Calculated properties

Calculations on nickel aluminum selenide (Ni5AlSe2) [I4/mmm, No. 139] (+1.5% biaxial strain in the (001) plane) with r2SCAN+D3(BJ) yield a lattice constant a of 3.591 angstrom, a c of 17.83 angstrom, a ρ of 6.913 g/cc, an average nearest-neighbor distance of 2.349 angstrom, a shortest Al–X distance (X in the first shell) of 2.485 angstrom and a maximum first-shell Al–neighbour separation r_max of 2.539 angstrom.

Calculations on AgCu2SbSe4 [I-42m] with PBEsol yield a D(E) averaged from about 0.2 eV below to about 0.2 eV above E_F of 0.223 states/eV per atom, a G_H of 18.31 GPa, an E_Hill of 50.17 GPa, a c11 of 79.24 GPa, a c12 of 58.62 GPa and a c13 of 56.35 GPa.

Calculations on Zr2NiPt [Pmc21] with PBEsol yield a computed bandgap energy of 0.00 eV.

Calculations on HgPb3Se2Te2 [R3m, No. 160] with PET-MAD-S 1.6 (machine-learned potential) yield a lowest zone-centre optic mode frequency (negative when imaginary) of 29.11 cm⁻¹.

Calculations on CsAuTe [Cmcm] with r²SCAN yield a direction-averaged hole mass m_h (harmonic mean) of 0.683 mₑ.

Calculations on Cs4Ge2Cl4IBr3 [Amm2] with PBEsol (remark: doubtful: the k-mesh, or the interpolation on it, may be too coarse) yield an energy at which optical absorption first reaches 10 per micrometre of 1.776 eV, a R at 589 nm of 14.55 %, a real part of the complex refractive index at 589 nm of 1.912 and an imaginary refractive index (589 nm) of 0.685.

With optB88-vdW, we obtain for lead tin oxide (PbSn4O9) [C2, No. 5] a computed bandgap energy of 2.30 eV.

Calculations on hexagonal perovskite BaNiO3 with HSE06 yield a lattice constant a of 5.645 angstrom, a c of 4.775 angstrom, a ρ of 6.150 g/cc and an average nearest-neighbor distance of 2.050 angstrom. As measured, it has a = 5.64, c = 4.81 Å (2H hexagonal perovskite, powder, 300 K, XRD).

Calculations on wurtzite InN [P6_3mc, No. 186] (+2.25% biaxial strain in the (0001) plane) with LDA yield a volume per atom of 15.7 Å³ per atom. Experiment gives unstrained InN (P63mc) a volume of 15.39 Å³/atom (diffraction).

With r²SCAN, we obtain for Ge3Sn2SeTe4 [Imm2, No. 44] (+1% biaxial strain in the (001) plane) a strain energy of 1.609 meV atom⁻¹ and a mean in-plane stress (negative in compression) of 0.933 GPa.

With r²SCAN, we obtain for the Ta-Ti-Co compound Ta2TiCo9 [R3m, No. 160] a ρ of 11.30 g/cc, an average nearest-neighbor distance of 2.456 angstrom, a lattice constant a of 5.088 angstrom, a c of 18.49 angstrom and an average Ti-site bond length (12 nearest neighbors) of 2.545 angstrom.

With PBEsol, we obtain for the Ru-Co-Ni compound Ru3Co3Ni [I4mm, No. 107] (-1.5% biaxial strain in the (001) plane) a lattice constant a of 2.539 angstrom, a c of 24.98 angstrom, a ρ of 11.11 g/cc, an average nearest-neighbor distance of 2.488 angstrom, a shortest Ru–X distance (X in the first shell) of 2.521 angstrom and a maximum first-shell Ru–neighbour separation r_max of 2.658 angstrom.

With vdW-DF-cx, we obtain for AuAgBr5 [C2/m] (remark: doubtful: it relaxed to a cell whose proportions differ from the given one's by over 8%) a volume per atom of 30.8 Å³ per atom.

With HSE06, we obtain for cubic LaGaO3 a m_e* of 0.47 mₑ.

Calculations on iron chromium oxide (Fe2Cr3O12) [P2_1/c, No. 14] (on the lattice of Fe2Se3O12) with r²SCAN yield a total magnetic moment per atom of 0.59 Bohr magnetons per atom.

With r²SCAN, we obtain for the Zr-Ag-Ga compound Zr2AgGa3 [R-3m, No. 166] (remark: doubtful) a c of 12.83 angstrom.

With r²SCAN, we obtain for the Mn-Fe-Co compound Mn3FeCo4 [P4/mmm, No. 123] a volume per atom of 11.5 Å³ per atom.

With MACE-MPA-0 (machine-learned potential), we obtain for Sr3Al3Ge2NbO14 [P321, No. 150] a ΔH_f of -2.86 eV atom⁻¹.

Calculations on cadmium aluminum gallium telluride (Cd2Al3GaTe8) [C2, No. 5] with PET-MAD-S 1.6 (machine-learned potential) yield a ΔH_f of -0.57 eV atom⁻¹.

With PET-OMAD-S (machine-learned potential), we obtain for Na2BaSrB2O6 [Cm, No. 8] (-1% biaxial strain in the (100) plane) a volume per atom of 12.6 Å³ per atom.

Calculations on the Co-Ni-Al compound CoNiAl2 [Pmma, No. 51] (+2% biaxial strain in the (010) plane) with PBEsol yield a computed bandgap energy of 0.00 eV.

Calculations on Cd5OS4 [I-4m2] with LDA yield a computed bandgap energy of 0.74 eV.

With PBEsol, we obtain for Pb7Se6Te [C2/m, No. 12] (remark: doubtful: the gap is so narrow that the bands may be inverted) a m_e* of 0.10 mₑ.

Calculations on LiNbO3-type TiMnO3 with PBEsol yield a total magnetic moment per atom of 0.00 Bohr magnetons per atom.